First-principles data

CoSnF6 (R-3, #148) | r2SCAN | lowest ω_opt(Γ) (< 0 if imaginary) 125.8 cm^-1
TiPdCoGa (F-43m, #216) | HSE12s (remark: without LO-TO splitting) | highest Γ-point phonon frequency 256 cm^-1
TaTi2Fe3Co3Si3 (Imm2, #44) | PBEsol | electronic density of states near the Fermi level (within about 0.4 eV) 0.526 states/eV per atom | spin polarisation in the vicinity of the Fermi level 64.37 % | shear modulus (VRH average) 93.09 GPa | isotropic Young's modulus in the Voigt–Reuss–Hill (VRH) scheme 247.5 GPa | highest Gamma-point phonon wavenumber of the calculated cell 362.1 cm^-1 | largest on-site spin moment 0.779 μ_B
Cs2KIrBr6 (Fm-3m, #225) | HSE06 | volume 36.0 A^3/atom
Ir3PtAl4 (P4/mmm, #123) | PBEsol | elastic constant C33 269.1 GPa | elastic constant C44 114.4 GPa | Poisson's ratio (Hill) 0.310 | isotropic aggregate VP 5.228 km/s | polycrystalline shear wave velocity 2.741 km/s | θD from the mean sound velocity 381.9 K
MgCd2Zn3S6 (P3m1, #156) | r2SCAN | a 3.944 Å | unit-cell parameter c 19.54 Å | D_calc 4.024 g/cc | average nearest-neighbor distance ⟨dNN⟩ 2.393 Å
HfCuGa (P-6m2, #187) | r2SCAN | volume 16.0 A^3/atom
InGa5P6 (P3m1, #156) | PBEsol | hole effective mass mh* harmonically averaged over directions 0.304 mₑ | shear modulus (VRH average) 47.20 GPa | isotropic Young's modulus in the Voigt–Reuss–Hill (VRH) scheme 118.4 GPa | elastic constant C11 147.8 GPa | elastic constant C12 51.31 GPa
PbCdSn2Se4 (P2/m, #10) | HSE06 | volume 26.7 A^3/atom
Mo2B (P-31m) | PBEsol | heat of formation -0.14 eV atom⁻¹ [experimental value: Mo2B (I4/mcm): formation enthalpy = -25.5 kcal/mol (298 K)]
MgTiRuIr (F-43m, #216) | PBEsol | heat of formation -0.51 eV atom⁻¹
tetragonal BaTiO3 (P4mm), -2.4% biaxial strain in the (110) plane | PET-OMat-S (machine-learned potential) | volume 13.0 A^3/atom [experimental value: unstrained BaTiO3 (P4mm): volume = 12.86 Å³/atom (diffraction)]